Simulation summary

compound  symmetry  measured  theory  remark  net magnetic moment [μB per atom]
Nb3Au  Pm-3n  -  r2SCAN+D3  -  0.14
Heusler Rh2MnSn  Fm-3m  saturation moment per atom 0.775 μB (L21, spontaneous magnetisation at 4.2 or 5 K)  BLYP  in its own antiferromagnetic order  0.00
C15 HfZn2  -  -  r2SCANh  -  0.42
kotoite-type B2Ni3O6  -  -  PBE+D3  D3 may have made this false; in its own antiferromagnetic order  0.00
XA-type CoFe2Si  -  saturation moment per atom 1.248 μB (inverse Heusler Xa (Hg2CuTi type))  rVV10  -  1.24
cubic Laves phase Co2Ta  -  -  HSE06+D3  in its own antiferromagnetic order  0.00
Ca2CuO3  Immm  -  r2SCAN+rVV10  in its own antiferromagnetic order  0.00
B6Yb  Pm-3m  -  revTPSS  -  0.00
CoO3Ti  R-3  -  revPBE+D3  D3 may have made this false; in its own antiferromagnetic order  0.00
Ag2Gd  I4/mmm  -  rVV10  in its own antiferromagnetic order  0.00
O18Pb2Se5V3  Pnma  -  r2SCAN0  in its own antiferromagnetic order  0.00
cubic Laves phase Co2Hf  -  -  PBE0  in its own antiferromagnetic order  0.00